Calculated properties

ordered W0.5Mo0.5SeTe [Pm], 2D slab, layer count 1 by PET-OMat-S+D3(BJ) (machine-learned potential) -> enthalpy of formation -0.27 eV/atom
Li2AgPd [Fm-3m] by DFT-LDA -> enthalpy of formation -0.31 eV/atom
CoNi3Ge2Si2 [Pm] by GGA-PBEsol -> enthalpy of formation -0.42 eV/atom
Co3Ni [P4/mmm] by vdW-DF-cx -> enthalpy of formation 0.01 eV/atom
Ca2SnO4 [Pbam] by MACE-MPA-0 (machine-learned potential) -> enthalpy of formation -2.64 eV/atom
SnSi7C8 [Cm] by PET-OMat-S (machine-learned potential) -> enthalpy of formation -0.07 eV/atom
ordered GeSe0.5Te0.5 [P2_1/m] by PET-OMAD-S (machine-learned potential) (remark: doubtful: it includes the strain energy of another functional's geometry) -> enthalpy of formation -0.14 eV/atom
Hf3P2Se2S [Amm2] by PET-OMat-S (machine-learned potential) -> enthalpy of formation -0.96 eV/atom
Ba2TiSnO6 [Fm-3m] by DFT-LDA -> enthalpy of formation -3.24 eV/atom
PbFCl [P63/mmc] by r²SCAN -> enthalpy of formation -1.96 eV/atom [experiment: PbFCl (P4/nmm): formation enthalpy -534.7 kJ/mol, or -1.847 eV/atom (298 K)]
WVS4, sheet by r²SCAN -> enthalpy of formation -0.94 eV/atom
willemite-II Si3N4 by GGA-PBE (remark: doubtful: it includes the strain energy of another functional's geometry) -> enthalpy of formation -0.90 eV/atom [experiment: Si3N4 (phase not stated): formation enthalpy -787.8 kJ/mol (298.15 K)]
Hf2Zr3CN4 [R-3m] by r²SCAN -> enthalpy of formation -1.85 eV/atom
Ge4AsS2Cl [Pm] by DFT-LDA -> enthalpy of formation -0.28 eV/atom
CaLiAs [P-62m] by r²SCAN (remark: doubtful: it includes the strain energy of another functional's geometry) -> enthalpy of formation -1.23 eV/atom
ordered Mg0.5Zn0.5Cl2 [C2/m] by DFT-LDA (remark: doubtful: it includes the strain energy of another functional's geometry) -> enthalpy of formation -1.68 eV/atom
BiSbTe3 [C2/m], sheet, 1 layer by r²SCAN+rVV10 (remark: doubtful: it includes the strain energy of another functional's geometry) -> enthalpy of formation -0.14 eV/atom
YCl [R-3m] by r²SCAN+rVV10 -> enthalpy of formation -1.75 eV/atom
Ba3C [P6_3/mcm] by MACE-MPA-0 (machine-learned potential) -> enthalpy of formation 0.36 eV/atom
Li5NCl2 [R-3m] by r²SCAN+D3(BJ) -> enthalpy of formation -1.34 eV/atom
ordered CdTe0.25Se0.75 [P-43m] by PBE+D3(BJ) (remark: doubtful: it includes the strain energy of another functional's geometry) -> enthalpy of formation -0.49 eV/atom
ZrS3 [P21/m] by DFT-LDA -> enthalpy of formation -1.44 eV/atom [experiment: formation enthalpy -619.8 kJ/mol (powder, assessed value from Chemical Thermodynamics of Zirconium)]
ordered Sn0.5Si0.5O2 [P-42_1m] by MACE-MPA-0 (machine-learned potential) -> enthalpy of formation -2.20 eV/atom
Li2NbBiO6 [R-3] by MACE-MPA-0+D3(BJ) (machine-learned potential) -> enthalpy of formation -2.03 eV/atom
NaH3SO5 [Cc] by MACE-MPA-0 (machine-learned potential) -> enthalpy of formation -1.54 eV/atom [experiment: formation enthalpy -1421.7 kJ/mol (298.15 K)]
CaMgH4 [P21/m] by SCAN (remark: doubtful: it includes the strain energy of another functional's geometry) -> enthalpy of formation -0.45 eV/atom
Mg2Sc [P63/mmc] by r²SCAN -> enthalpy of formation 0.03 eV/atom
Sn3Se2S4 [P-1] by r²SCAN+D3(BJ)-ATM (remark: doubtful: it includes the strain energy of another functional's geometry) -> enthalpy of formation -0.53 eV/atom
RhIrO4 [Cmmm] by GGA-PBE -> enthalpy of formation -0.84 eV/atom
Al3InGa2As6 [P1] by r²SCAN -> enthalpy of formation -0.53 eV/atom
SnGeSi4O12 [C222] by MACE-MPA-0 (machine-learned potential) -> enthalpy of formation -2.50 eV/atom
ordered BeBr1.5Cl0.5 [Cm] by PBE+D3(BJ) -> enthalpy of formation -1.25 eV/atom